DFT results

Task: estimate the DFT-PBEsol result for Si6CSn2Ge3 (C2) (-0.8% biaxial strain in the (001) plane).
Answer: lowest optical phonon frequency at Γ (imaginary shown as negative) 66.24 cm^-1

Task: estimate the MACE-MPA-0 (machine-learned potential) result for Ba2CuNiGe6 (Amm2).
Answer: formation energy -0.4 eV atom⁻¹

Q: What does vdW-DF give for AgAuSe₂ (C2/m) (constrained to the AgAuS₂ lattice) (remark: doubtful: it relaxed to a cell whose proportions differ from the given one's by over 8%)?
A: The lowest optical phonon frequency at Γ (imaginary shown as negative) is 49.21 cm^-1.

Task: estimate the DD-r2SCANH result for In2Ga2SSe3 (Pm) (-3% biaxial strain in the (001) plane, other dimensions held).
Answer: calculated E_g (direct) 2.251 eV

Q: What does DFT-PBEsol give for HfVN₂ (P-6) (remark: without LO-TO splitting)?
A: The ω_max(Γ) is 655 cm^-1.

Task: estimate the DFT-PBEsol result for InAgSSe (R-3m) (constrained to the YAgSSe lattice).
Answer: lowest optical phonon frequency at Γ (imaginary shown as negative) -39.91 cm^-1

When ZrAs (P63/mmc) is measured, the volume is 20.16 Å³/atom (diffraction).
Task: estimate the MACE-MPA-0 (machine-learned potential) result for TiP-type ZrAs (P63/mmc).
Answer: atomic volume 21 Å³ per atom

Q: What does HSE06+D3(BJ) give for IrOI₂ (Immm)?
A: The calculated energy band gap is 0.0 eV.